MAX-phase Ta₂GaC, +2% biaxial strain parallel to (0001); r2SCAN meta-GGA; a-axis lattice constant: 3.170 Å; c-axis length: 13.29 Å; volumetric mass density: 12.74 g/cm3; average nearest-neighbor distance ⟨d_NN⟩: 2.343 Å; minimum first-shell distance around C: 2.190 Å; longest center-to-vertex distance in the C coordination polyhedron: 2.190 Å [lab value: unstrained Ta2GaC (MAX phase, P63/mmc): a = 3.1, c = 13.57 Å; unstrained Ta2GaC (P63/mmc): density = 13.05 g/cm³ (theoretical density from lattice parameters)]
InAl4BAs6 (P3m1); r2SCAN meta-GGA; a-axis lattice constant: 3.974 Å; c-axis length: 19.58 Å; volumetric mass density: 4.237 g/cm3; average nearest-neighbor distance ⟨d_NN⟩: 2.381 Å
Sr₂RhCoSi₂ (P-4m2, #115); r2SCAN meta-GGA; a-axis lattice constant: 3.984 Å; c-axis length: 9.071 Å; volumetric mass density: 4.535 g/cm3; average nearest-neighbor distance ⟨d_NN⟩: 2.617 Å; minimum first-shell distance around Sr: 3.217 Å; longest center-to-vertex distance in the Sr coordination polyhedron: 3.384 Å
In5GaAl2N2P6 (Cm), -1% uniaxial strain along [001]; r2SCAN meta-GGA; a-axis lattice constant: 25.66 Å; unit cell dimension b: 3.912 Å; c-axis length: 6.696 Å; volumetric mass density: 4.520 g/cm3; average nearest-neighbor distance ⟨d_NN⟩: 2.290 Å; minimum first-shell distance around In: 2.168 Å
NbMoSe₄ (P-3m1, #164), -1% strain applied along the [11-20] axis; r2SCAN+D3(BJ); a-axis lattice constant: 3.378 Å; c-axis length: 25.83 Å; volumetric mass density: 6.609 g/cm3; average nearest-neighbor distance ⟨d_NN⟩: 2.556 Å; minimum first-shell distance around Mo: 2.536 Å; longest center-to-vertex distance in the Mo coordination polyhedron: 2.546 Å
C₁₀H₈Br₂Cl₂N₂Pd (P-1, #2), at a pressure of 0.5 GPa; r2SCAN+D3(BJ); a-axis lattice constant: 5.223 Å; unit cell dimension b: 7.020 Å; c-axis length: 9.356 Å; volumetric mass density: 2.483 g/cm3; average nearest-neighbor distance ⟨d_NN⟩: 1.325 Å; minimum first-shell distance around H: 1.080 Å [lab value: C10H8Br2Cl2N2Pd (P-1): a = 5.465, b = 6.96, c = 9.592 Å (150 K, X-ray diffraction, on the paper's own axes)]
W₂Mo₂S₂Te₅Se (Cm, #8); HSE06+D3; a-axis lattice constant: 11.63 Å; unit cell dimension b: 6.733 Å; c-axis length: 8.159 Å; volumetric mass density: 8.053 g/cm3; average nearest-neighbor distance ⟨d_NN⟩: 2.529 Å; lattice angle β of the conventional cell: 120.1 degrees
ZrIr₂SiGe (I4mm, #107), -3% strain applied along the [001] axis; r2SCAN meta-GGA; a-axis lattice constant: 4.041 Å; c-axis length: 29.17 Å; volumetric mass density: 12.06 g/cm3; average nearest-neighbor distance ⟨d_NN⟩: 2.475 Å; minimum first-shell distance around Ir: 2.359 Å; longest center-to-vertex distance in the Ir coordination polyhedron: 2.438 Å
PtS2 (R-3m), at 4 GPa; HSE06+D3; a-axis lattice constant: 3.473 Å; c-axis length: 17.13 Å; volumetric mass density: 7.217 g/cm3; average nearest-neighbor distance ⟨d_NN⟩: 2.354 Å; minimum first-shell distance around Pt: 2.354 Å; longest center-to-vertex distance in the Pt coordination polyhedron: 2.354 Å [lab value: PtS2 (hexagonal, P-3m1) at ambient pressure: density = 7.66 g/cm³ (powder)]
diniobium carbide (P-3m1, #164), +1% biaxial strain parallel to (11-20); r2SCAN meta-GGA; a-axis lattice constant: 3.152 Å; c-axis length: 5.032 Å; volumetric mass density: 7.649 g/cm3; average nearest-neighbor distance ⟨d_NN⟩: 2.198 Å; minimum first-shell distance around Nb: 2.198 Å; longest center-to-vertex distance in the Nb coordination polyhedron: 2.218 Å [lab value: unstrained Nb2C (Mo2C type, P-3m1): a = 3.122, c = 4.964 Å, density = 7.85 g/cm³ (x-ray)]
Ge₃Sn₈C (P3m1, #156), -3% biaxial strain parallel to (0001); r2SCAN meta-GGA; a-axis lattice constant: 4.192 Å; c-axis length: 21.73 Å; volumetric mass density: 5.921 g/cm3; average nearest-neighbor distance ⟨d_NN⟩: 2.526 Å; minimum first-shell distance around Sn: 2.486 Å; longest center-to-vertex distance in the Sn coordination polyhedron: 2.830 Å
Fe₂WCSn (P4/mmm, #123), +2% biaxial strain parallel to (001); GGA-PBEsol; a-axis lattice constant: 4.007 Å; c-axis length: 4.073 Å; volumetric mass density: 10.83 g/cm3; average nearest-neighbor distance ⟨d_NN⟩: 2.176 Å; minimum first-shell distance around C: 2.003 Å; longest center-to-vertex distance in the C coordination polyhedron: 2.036 Å
AuSbAs (P213), at 1 GPa; r2SCAN meta-GGA; a-axis lattice constant: 6.471 Å; volumetric mass density: 9.648 g/cm3; average nearest-neighbor distance ⟨d_NN⟩: 2.643 Å
Au₃Cu₇ (C2/m, #12), +2.4% strain applied along the [100] axis; r2SCAN meta-GGA; a-axis lattice constant: 13.92 Å; unit cell dimension b: 3.716 Å; c-axis length: 5.322 Å; volumetric mass density: 12.80 g/cm3; average nearest-neighbor distance ⟨d_NN⟩: 2.619 Å; minimum first-shell distance around Au: 2.600 Å
LaMnGe (P4/nmm), -2% uniaxial strain along [001]; GGA-PBEsol; a-axis lattice constant: 4.094 Å; c-axis length: 7.265 Å; volumetric mass density: 7.268 g/cm3; average nearest-neighbor distance ⟨d_NN⟩: 2.663 Å; minimum first-shell distance around Mn: 2.468 Å; longest center-to-vertex distance in the Mn coordination polyhedron: 2.468 Å [lab value: unstrained LaMnGe (P4/nmm): a = 4.254 Å]
Ta4Pd (I4/m), at 2.5 GPa; r2SCAN meta-GGA; a-axis lattice constant: 7.150 Å; c-axis length: 3.369 Å; volumetric mass density: 16.01 g/cm3; average nearest-neighbor distance ⟨d_NN⟩: 2.805 Å; minimum first-shell distance around Ta: 2.797 Å; longest center-to-vertex distance in the Ta coordination polyhedron: 3.369 Å
C₂₀H₁₆Br₂ (P-1, #2); HSE06+D3; a-axis lattice constant: 4.423 Å; unit cell dimension b: 7.515 Å; c-axis length: 12.50 Å; volumetric mass density: 1.707 g/cm3; average nearest-neighbor distance ⟨d_NN⟩: 1.180 Å; minimum first-shell distance around H: 1.082 Å
Mn₄NiAl₅ (P4/mmm, #123); r2SCAN meta-GGA; a-axis lattice constant: 2.737 Å; c-axis length: 17.46 Å; volumetric mass density: 5.248 g/cm3; average nearest-neighbor distance ⟨d_NN⟩: 2.589 Å
Hf₃Fe (Cmcm, #63); r2SCAN meta-GGA; a-axis lattice constant: 3.218 Å; unit cell dimension b: 10.82 Å; c-axis length: 8.754 Å; volumetric mass density: 12.89 g/cm3; average nearest-neighbor distance ⟨d_NN⟩: 2.554 Å; minimum first-shell distance around Hf: 2.541 Å
Ru₂NiAl₃ (P4/mmm, #123), -0.8% strain applied along the [001] axis; r2SCAN meta-GGA; a-axis lattice constant: 2.984 Å; c-axis length: 8.612 Å; volumetric mass density: 7.403 g/cm3; average nearest-neighbor distance ⟨d_NN⟩: 2.538 Å; minimum first-shell distance around Al: 2.524 Å; longest center-to-vertex distance in the Al coordination polyhedron: 2.984 Å
KHgCl₃ (Pm-3m, #221); r2SCAN meta-GGA; a-axis lattice constant: 5.269 Å; volumetric mass density: 3.929 g/cm3; average nearest-neighbor distance ⟨d_NN⟩: 2.852 Å
Ti2TaMoC3 (P-1), -0.5% biaxial strain in the (010) plane; r2SCAN meta-GGA; a-axis lattice constant: 5.302 Å; unit cell dimension b: 6.155 Å; c-axis length: 6.124 Å; volumetric mass density: 8.302 g/cm3; average nearest-neighbor distance ⟨d_NN⟩: 2.103 Å; minimum first-shell distance around C: 2.084 Å
Np₂Rh₂Sn (P4/mbm, #127), +3% strain applied along the [001] axis; GGA-PBEsol; a-axis lattice constant: 7.352 Å; c-axis length: 3.675 Å; volumetric mass density: 13.35 g/cm3; average nearest-neighbor distance ⟨d_NN⟩: 2.767 Å; minimum first-shell distance around Rh: 2.749 Å; longest center-to-vertex distance in the Rh coordination polyhedron: 2.897 Å
clinopyroxene CaFeSi₂O₆, NM calculation; r2SCAN meta-GGA; a-axis lattice constant: 9.691 Å; unit cell dimension b: 8.797 Å; c-axis length: 5.208 Å; volumetric mass density: 3.864 g/cm3; average nearest-neighbor distance ⟨d_NN⟩: 1.725 Å [lab value: CaFeSi2O6 (C2/c): a = 9.851, b = 9.021, c = 5.252 Å (powder XRD, on the paper's own axes); CaFeSi2O6 (hedenbergite, C2/c): density = 3.632 g/cm³ (X-ray density)]
SnPt2S2Se4 (P3m1), +0.75% uniaxial strain along [0001]; r2SCAN+D3(BJ); a-axis lattice constant: 3.697 Å; c-axis length: 16.69 Å; volumetric mass density: 7.471 g/cm3; average nearest-neighbor distance ⟨d_NN⟩: 2.525 Å; minimum first-shell distance around S: 2.432 Å; longest center-to-vertex distance in the S coordination polyhedron: 2.589 Å
CuHg₂AlTe₄ (Pmn2₁, #31), -2% strain applied along the [100] axis; r2SCAN meta-GGA; a-axis lattice constant: 8.650 Å; unit cell dimension b: 7.781 Å; c-axis length: 7.351 Å; volumetric mass density: 6.726 g/cm3; average nearest-neighbor distance ⟨d_NN⟩: 2.650 Å; minimum first-shell distance around Al: 2.631 Å
TaRu (P4/mmm); r2SCAN meta-GGA; a-axis lattice constant: 3.049 Å; c-axis length: 3.397 Å; volumetric mass density: 14.83 g/cm3; average nearest-neighbor distance ⟨d_NN⟩: 2.744 Å; minimum first-shell distance around Ru: 2.744 Å; longest center-to-vertex distance in the Ru coordination polyhedron: 3.397 Å [lab value: a = 3.155, c = 3.206 Å (diffraction), density = 14.83 g/cm³ (L1_0)]
MnFe₃Si₄ (R3, #146); GGA-PBEsol; a-axis lattice constant: 6.271 Å; c-axis length: 7.689 Å; volumetric mass density: 6.370 g/cm3; average nearest-neighbor distance ⟨d_NN⟩: 2.268 Å; minimum first-shell distance around Fe: 2.264 Å; longest center-to-vertex distance in the Fe coordination polyhedron: 2.740 Å
MnSbS₂Br (C2/m, #12), -1% biaxial strain parallel to (001); r2SCAN meta-GGA; a-axis lattice constant: 12.59 Å; unit cell dimension b: 3.808 Å; c-axis length: 9.707 Å; volumetric mass density: 4.578 g/cm3; average nearest-neighbor distance ⟨d_NN⟩: 2.549 Å; minimum first-shell distance around Sb: 2.488 Å [lab value: MnSbS2Br (C2/m): a = 12.669, b = 3.851, c = 9.585 Å (diffraction, on the paper's own axes)]
AgGaO2 (Pna21), -0.5% biaxial strain in the (100) plane; r2SCAN meta-GGA; a-axis lattice constant: 5.578 Å; unit cell dimension b: 7.141 Å; c-axis length: 5.499 Å; volumetric mass density: 6.356 g/cm3; average nearest-neighbor distance ⟨d_NN⟩: 1.962 Å; minimum first-shell distance around Ga: 1.841 Å [lab value: AgGaO2 (Pna21): a = 5.562, b = 7.147, c = 5.469 Å (synchrotron powder XRD, on the paper's own axes)]
Cd₄MgHgSe₄Te₂ (Pmm2, #25), at a pressure of 3 GPa; HSE06 hybrid DFT; a-axis lattice constant: 4.361 Å; unit cell dimension b: 4.365 Å; c-axis length: 18.27 Å; volumetric mass density: 5.948 g/cm3; average nearest-neighbor distance ⟨d_NN⟩: 2.632 Å
Ti₅Pb (Cmmm, #65), +1% biaxial strain parallel to (001); r2SCAN meta-GGA; a-axis lattice constant: 4.140 Å; unit cell dimension b: 13.36 Å; c-axis length: 3.982 Å; volumetric mass density: 6.731 g/cm3; average nearest-neighbor distance ⟨d_NN⟩: 2.849 Å; minimum first-shell distance around Ti: 2.838 Å